Computed values

LAK run on Ba2AlNbO6 (Fm-3m) (remark: doubtful: it includes the strain energy of another functional's geometry) finished: ΔHf = -3.3 eV atom⁻¹
optPBE-vdW run on Sc3HfAg4 (P4/mmm) finished: ΔHf = -0.2 eV atom⁻¹
r2SCAN run on Ca4Ti3O10 (I4/mmm) finished: ΔHf = -3.4 eV atom⁻¹; vs experimental value: Ca4Ti3O10 (Pbca): formation enthalpy -5664.7 kJ/mol (298 K)
MACE-MPA-0 (machine-learned potential) run on Cs4Sr2Cl4IBr3 (Amm2, no. 38) finished: ΔHf = -2.2 eV atom⁻¹
PET-OMat-S (machine-learned potential) run on intermetallic Pt6AgAuZn4 (I4/mmm, no. 139) finished: ΔHf = -0.4 eV atom⁻¹
r²SCAN+SOC run on intermetallic YTiPt6 (P4/mmm, no. 123) finished: ΔHf = -1.0 eV atom⁻¹
HSE06 run on HfZr2Pt4Ge2Si2 (Immm, no. 71) finished: ΔHf = -1.1 eV atom⁻¹
PBEsol run on Zn2AlO4 (zinc aluminum oxide) (I4/mmm, no. 139) finished: ΔHf = -1.5 eV atom⁻¹
SevenNet-l3i5 (machine-learned potential) run on ZnSnO3 (R32) finished: ΔHf = -1.5 eV atom⁻¹
PET-OMat-S (machine-learned potential) run on NbMoRuCo (F-43m) finished: ΔHf = 0.2 eV atom⁻¹
LAK run on SrCu2O3 (strontium copper oxide) (Cmmm, no. 65) (remark: doubtful: it includes the strain energy of another functional's geometry) finished: ΔHf = -1.6 eV atom⁻¹
LDA run on Ca3ZnTaNbO9 (P3m1, no. 156) (remark: doubtful: it includes the strain energy of another functional's geometry) finished: ΔHf = -3.1 eV atom⁻¹
PBEsol run on Sr3In2O6 (strontium indium oxide) (I4/mmm, no. 139) finished: ΔHf = -2.3 eV atom⁻¹
r2SCAN run on potassium hexabromostannate (K2SnBr6) (I4/m, no. 87) finished: ΔHf = -1.5 eV atom⁻¹; vs experimental value: K2SnBr6 (P21/c): formation enthalpy -1214 kJ/mol (at 298 K, by solution calorimetry)
PBEsol run on intermetallic Ru2Ir3Ag3 (Pmm2, no. 25) finished: ΔHf = 0.4 eV atom⁻¹
mBEEF run on La4Tl2O (I4/mmm) finished: ΔHf = -1.2 eV atom⁻¹
rVV10 run on intermetallic UNi4Al (F-43m, no. 216) finished: ΔHf = -0.4 eV atom⁻¹
r2SCAN run on MnCoTiSi2 (I-4m2) (remark: doubtful) finished: ΔHf = -0.5 eV atom⁻¹
PET-MAD-S 1.6 (machine-learned potential) run on Y6As2SbBi3 (C2/m, no. 12) finished: ΔHf = -1.4 eV atom⁻¹
r2SCAN run on LaMnSb2 (lanthanum manganese antimonide) (P4/nmm, no. 129) finished: ΔHf = -0.8 eV atom⁻¹
PBEsol run on intermetallic Nb2Ru5Ir (Pmmm, no. 47) finished: ΔHf = -0.2 eV atom⁻¹
MS2 run on ScAg3As2O8 (C2/m, no. 12) (remark: doubtful: it includes the strain energy of another functional's geometry) finished: ΔHf = -1.4 eV atom⁻¹
PBEsol run on GeSb2Se4 (I-4m2) finished: ΔHf = -0.2 eV atom⁻¹
HSE06 run on Ba2SO (Cc, no. 9) finished: ΔHf = -2.3 eV atom⁻¹